Computed values

zinc-blende ZnS, $\mathrm{P_{S}}$ center, 6.25% P substitution
functional: mBJ
calculated widest gap near the Fermi level: 3.330 eV
calculated gap between filled and empty levels: 0.000 eV
measured: undoped ZnS (sphalerite, F-43m): band gap 3.6 eV

PbSiC$_2$ [P3m1], $\mathrm{Al_{Si}}$ center (site 3 of 3), 1 out of 12
functional: LDA
calculated widest gap near the Fermi level: 0.258 eV
calculated gap between filled and empty levels: 0.000 eV

ZnAl2O4 spinel [Fd-3m]
functional: RPBE
calculated widest gap near the Fermi level: 3.923 eV
calculated gap between filled and empty levels: 3.923 eV

MnBi$_2$Te$_4$, freestanding sheet
functional: PBEsol+U
calculated widest gap near the Fermi level: 0.924 eV
calculated gap between filled and empty levels: 0.924 eV

RbSn2AsBr2 [P-6m2], S substituting for Br, 1 in 8
functional: GGA-PBE
remark: doubtful
calculated widest gap near the Fermi level: 0.324 eV

Al$_3$As$_2$Sb [P3m1], $\mathrm{V_{Al}}^{0}$ center (next to 3 As and 1 Sb), periodic cell with 54 atoms
functional: GGA-PBEsol
calculated widest gap near the Fermi level: 0.710 eV
calculated gap between filled and empty levels: 0.000 eV

Sn3GeO8 [Cmmm], neutral O vacancy (site 1 of 3), 48-atom cell
functional: HSEsol
calculated widest gap near the Fermi level: 2.174 eV
calculated gap between filled and empty levels: 2.174 eV

ordered GeS$_{0.5}$Se$_{0.5}$, freestanding sheet
functional: HSEsol
calculated widest gap near the Fermi level: 1.479 eV
calculated gap between filled and empty levels: 1.479 eV

Cd$_2$Zn$_2$SiGeS$_8$ [C2/m], $\mathrm{Sb_{Ge}}$ center, 1 out of 4
functional: HSE
remark: doubtful
calculated widest gap near the Fermi level: 0.530 eV
net spin moment of the cell: 1 μB

WMoSSe3 [P3m1]
functional: HSE06@PBE
remark: doubtful: the step to a band edge, which was taken from another method's bands, may not hold here
calculated widest gap near the Fermi level: 1.228 eV
calculated gap between filled and empty levels: 1.228 eV

ordered W$_{0.75}$Mo$_{0.25}$S$_2$ [P-6m2], $\mathrm{V_{S}}^{0}$ center (site 2 of 4), periodic cell with 48 atoms
functional: optB88-vdW
calculated widest gap near the Fermi level: 0.389 eV
calculated gap between filled and empty levels: 0.389 eV
measured: W0.75Mo0.25S2 (alloy, P63/mmc): band gap 2.27 eV (1 layer, 300 K, scanning tunnelling spectroscopy)

ordered W$_{0.5}$Mo$_{0.5}$S$_2$ [P-6m2], $\mathrm{W_{Mo}}^{0}$ center, periodic cell with 24 atoms
functional: r²SCAN
calculated widest gap near the Fermi level: 0.908 eV
calculated gap between filled and empty levels: 0.908 eV
measured: undoped W0.5Mo0.5S2 (alloy, P63/mmc): band gap 1.4 eV (photoluminescence at ambient conditions)

InGa$_2$AlP$_4$ [P-4m2], $\mathrm{Ga_{In}}^{0}$ center, periodic cell with 32 atoms
functional: HSE06@PBE
calculated widest gap near the Fermi level: 2.203 eV
calculated gap between filled and empty levels: 2.203 eV

ordered AlP$_{0.5}$As$_{0.5}$ [R3m], $\mathrm{S_{P}}$ center, 1 out of 7
functional: PBE+D3(BJ)
calculated widest gap near the Fermi level: 1.376 eV
calculated gap between filled and empty levels: 0.000 eV

Mg$_4$SnSiO$_8$ [F-43m], $\mathrm{Sn_{Mg}}^{0}$ center, periodic cell with 28 atoms
functional: GGA-PBE
calculated widest gap near the Fermi level: 1.394 eV
calculated gap between filled and empty levels: 0.562 eV

LaBi$_2$FeO$_6$ [R3]
functional: GGA-PBEsol
calculated widest gap near the Fermi level: 1.055 eV
calculated gap between filled and empty levels: 1.055 eV

NaCoF$_4$ [Cmmm]
functional: WC
calculated widest gap near the Fermi level: 0.929 eV
calculated gap between filled and empty levels: 0.508 eV

ordered Hf$_{0.75}$Zr$_{0.25}$O$_2$ [I-42m], $\mathrm{Zr_{Hf}}^{0}$ center (4-fold site), periodic cell with 24 atoms
functional: HSE
calculated widest gap near the Fermi level: 6.040 eV
calculated gap between filled and empty levels: 6.040 eV

ordered Sn$_{0.5}$Ge$_{0.5}$O [P4/nmm], $\mathrm{V_{Ge}}^{0}$ center, periodic cell with 32 atoms
functional: rVV10
calculated widest gap near the Fermi level: 1.006 eV
calculated gap between filled and empty levels: 0.000 eV

scheelite-type hafnium germanate, $\mathrm{Cl_{O}}$ center, 1 out of 16
functional: r²SCAN
calculated widest gap near the Fermi level: 3.278 eV
calculated gap between filled and empty levels: 0.000 eV

AgBiS2 [R-3m], neutral Ag vacancy, 28-atom cell
functional: GGA-PBE
calculated widest gap near the Fermi level: 0.627 eV
calculated gap between filled and empty levels: 0.000 eV
measured: undoped AgBiS2 (alloy, Fm-3m): band gap 0.79 eV (photothermal deflection spectroscopy)

pyrargyrite silver thioantimonite [R3c], $\mathrm{Si_{Sb}}$ center, 1 out of 4
functional: PBE+D3
remark: doubtful: the moment doesn't fit the electron count, so bands are partly filled on this k-mesh
calculated widest gap near the Fermi level: 0.396 eV
calculated gap between filled and empty levels: 0.000 eV
measured: undoped Ag3SbS3 (pyrargyrite, R3c): band gap 1.84 eV (powder, diffuse reflectance spectroscopy)

GeSiO4 [P-421m], neutral O vacancy (next to 2 Ge and 1 Si), 24-atom cell
functional: PBE0@PBE
calculated widest gap near the Fermi level: 4.775 eV
calculated gap between filled and empty levels: 4.775 eV

IGZO [R3m]
functional: PBE+D3
calculated widest gap near the Fermi level: 1.046 eV
calculated gap between filled and empty levels: 1.046 eV
measured: InGaZnO4 (R-3m): band gap 3.5 eV (single crystal)